| compound | space group | case | theory | result | observed |
|---|---|---|---|---|---|
| ordered Sn1.5Si1.5N4 | C2 | [001] axis strained uniaxially by +1% | MS2 | computed lowest direct band-gap energy E_dir 1.792 eV | - |
| C4H4GaI3N2 | P-1 | P = 2 GPa | LDA | computed lowest direct band-gap energy E_dir 1.983 eV | - |
| PtS2Cl6 | P-1 | P = 4 GPa | HSE06+D3(BJ) | computed lowest direct band-gap energy E_dir 3.015 eV | - |
| carbon oxysulfide | R3m | - | rVV10 | computed lowest direct band-gap energy E_dir 4.578 eV | - |
| gamma-trisilicon tetranitride | - | - | DD-RSH-CAM | computed lowest direct band-gap energy E_dir 5.506 eV; 50th-percentile optical transition energy 12.62 eV | band gap 4.8 eV (cubic spinel, powder, soft X-ray absorption and emission spectroscopy) |
| C14H14Cl2N2OZn | P-1 | P = 3 GPa | r²SCAN | computed lowest direct band-gap energy E_dir 1.933 eV | - |
| magnesium lanthanum tantalum oxide Mg2LaTaO6 | R3 | - | HSE06 | computed lowest direct band-gap energy E_dir 6.028 eV; directionally averaged hole effective mass (harmonic mean) 1.523 m_e | - |
| calcium fluorotitanate | Fm-3m | - | r2SCANh | computed lowest direct band-gap energy E_dir 6.554 eV | - |